Calculated properties

Crystal & Symmetry & Case & Method & Remark & Result & experiment \\
\hline
IrPtNiSi$_3$ & Pmm2 & on the lattice of CoPtNiSi3 & DFT (LDA) & - & theoretical band gap 0.00 eV & - \\
tetragonal Fe$_{4}$PtPd$_{2}$Ni$_{3}$ & P4mm & - & DFT-r2SCAN & - & bulk elastic modulus 194 GPa & - \\
orthorhombic SrCaMgPAs & Cmc2$_{1}$ & (100) biaxial strain, ε = +2.4% & DFT-HSE06 & - & theoretical band gap 1.96 eV & - \\
hexagonal SnMgSeTe & P6$_{3}$mc & - & GLLB-SC & doubtful & average electron effective mass 0.37 m_0 & - \\
tetragonal La$_{3}$Ga & P4/mmm & - & DFT-HSE06 & doubtful: it relaxed to a cell whose proportions differ from the given one's by over 8% & bulk elastic modulus 31 GPa & - \\
hexagonal LiO & P6$_{3}$/mmc & initially P63/mmc & DFT-PBEsol & - & bulk elastic modulus 79 GPa & bulk modulus 94.77 GPa (powder, synchrotron XRD in a diamond anvil cell to 57 GPa) \\
orthorhombic SnGe$_{4}$Se$_{5}$ & Immm & under uniaxial strain of -1% in the [001] direction & SOGGA11 & - & E$_{strained}$ − E$_{unstrained}$ 0.706 meV atom⁻¹; uniaxial stress (tension positive) -0.889 GPa & - \\
In2Ge2O5 & P-3m1 & - & HSE06+BSE & - & median optical transition energy E$_{med}$ 4.446 eV & - \\
monoclinic CoPd$_{5}$ & C2/m & - & OFR2 & - & magnetic moment per atom 0.62 μB/atom & - \\
Ga2SeSTe & #9 & - & DFT-r2SCAN & - & theoretical E$_{g}$^dir 2.338 eV & - \\
triclinic C$_{12}$H$_{24}$N$_{2}$Se$_{2}$ & P$\bar{1}$ & - & r2SCAN+D3(BJ) & - & average electron effective mass 3.20 m_0 & - \\
orthorhombic Co$_{2}$B & Fddd & FM state & DFT-r2SCAN & - & magnetic moment per atom 0.91 μB/atom & Co2B (I4/mcm): net moment 0.54 μB/atom (at a low temperature, by magnetometry, on a single crystal) \\